According to DFT-LDA, ZrMoWO<sub>8</sub> in Cc (remark: doubtful: it includes the strain energy of another functional's geometry) has an energy of mixing from ZrMo2O8 and ZrW2O8 in the C2/c structure of 3.821 meV/atom.

At the vdW-DF-cx level, B-type Sc<sub>2</sub>O<sub>3</sub> shows a calculated widest gap near the Fermi level of 3.563 eV and a calculated gap between filled and empty levels of 3.563 eV. As measured, Sc2O3 (Ia-3) has a band gap of 6.3 eV.

At the HSE level, the (11-20) surface plane of Ca<sub>2</sub>NCl in P6<sub>3</sub>/mmc (9.0-Å-thick slab) shows a surface energy of 0.96 J/m².

According to r²SCAN, the (10-10) surface plane of Y<sub>2</sub>SiSe in R-3m (3.5-Å-thick slab) has a work function of 4.04 eV.

At the r²SCAN level, O substituting for F (site 2 of 6) in a sheet of ZnBi2F12 (2.78% O) shows an electron affinity of 8.21 eV.

According to MS2, ZrRu<sub>35</sub> in P-6m2 has a density of states within about 0.4 eV of the Fermi level of 0.827 states/eV per atom.

At the r²SCAN level, Sn on the Ga site (site 1 of 2) in In<sub>2</sub>Ga<sub>3</sub>AlAs<sub>6</sub> in P2 (on 1 of 6 sublattice sites) shows a lattice constant a of 5.889 Å, a lattice constant b of 5.877 Å, a lattice constant c of 9.291 Å, a mean distance from the doped site to its 4 nearest neighbours of 2.652 Å and a change in volume per atom of 3.370 %.

At the DFT-LDA level, the (101) surface plane of BaMn<sub>2</sub>C<sub>2</sub> in I4/mmm (10.2-Å-thick slab) shows a density of states within about 0.2 eV of the Fermi level of 0.809 states/eV per atom, a spin polarisation near the Fermi level of -17.13 % and a largest spin moment on one atom of 1.449 μB.

At the r2SCAN+rVV10 level, the (010) surface of NaO in Immm (14.5 Å film) shows an electron affinity of 2.10 eV.

According to r²SCAN, the (001) surface plane of rock-salt PuAs (11.5-Å-thick slab) has a net moment of 2.50 μB per atom.

According to r²SCAN, Cd on the Sb site (8-fold site) in SrMnSb<sub>2</sub> in P4/nmm (on 1 of 16 sublattice sites) (remark: not the ground state) has a density of states within about 0.4 eV of the Fermi level of 0.453 states/eV per atom, a spin polarisation near the Fermi level of -35.88 %, a net spin moment of the cell of 38 μB and a largest spin moment on one atom of 4.447 μB.

According to rigid-ion Morse (force field), BaSrZn<sub>2</sub>O<sub>4</sub> in Amm2 has a shear modulus (Hill average) of 38.78 GPa, a Young's modulus (Hill average) of 101.9 GPa, a highest zone-centre vibration of the computed cell of 747.3 cm⁻¹, a Poisson's ratio (Hill average) of 0.313, a longitudinal speed of sound in a polycrystal of 4.910 km/s and a transverse speed of sound in a polycrystal of 2.561 km/s.